Crystal, Space group, Functional, Result, experiment
CoRb3F6, C2/m, r2SCAN+U, formation energy per atom -2.71 eV per atom, -
Ba2Sr2Co2Fe2O9, P4/mmm, r²SCAN, largest local moment 3.54 Bohr magnetons; spontaneous magnetization 0.00 T, -
fergusonite NbLaO4, C2/c, HSE06, computed band-gap energy 5.36 eV, "optical gap 4.35 eV (from a fit that allows for excitons, at an unstated temperature, by diffuse reflectance, on a powder)"
Bi3Sb, Pmc2_1, r²SCAN, mass density 8.67 g/cm3; energy relative to competing phases 18 meV atom⁻¹; cohesive energy 2.34 eV per atom; total DOS at the Fermi energy 0.06 per eV per atom, -
LiCaAlP2, Cmc21, HSE06, computed minimum direct energy gap 1.77 eV; mass density 2.39 g/cm3, -
ScLiP2Se6, P-31c, HSEsol, formation energy per atom -0.85 eV per atom, -
CuNiC2N4, P2_1/c, r2SCAN+rVV10, largest local moment 1.46 Bohr magnetons; spontaneous magnetization 0.00 T; magnitude of the spin polarisation of the Fermi-level density of states 0.0 %; ferromagnetic stabilization energy relative to the lowest competing magnetic order -33 meV per magnetic atom, -
PtRb2C2, P-3m1, "r2SCAN+rVV10, from the elastic constants", compressional wave speed in the polycrystal 3.63 km/s; polycrystalline transverse sound velocity 1.90 km/s; Debye temperature (TD) derived from the elastic tensor 157 K, -
Hg2PbSe2Cl2, I2_12_12_1, PBE, cell volume per atom 35.0 Å^3/atom, -
UMnF7, Imma, r2SCAN+U, cell volume per atom 19.4 Å^3/atom, -
SnGaLiF6, Pc, PBEsol, magnetic moment 0.00 μB per atom, -
NiTiSi, P-62m, r²SCAN, mass density 5.76 g/cm3; energy relative to competing phases 42 meV atom⁻¹; cohesive energy 5.49 eV per atom; total DOS at the Fermi energy 0.49 per eV per atom, -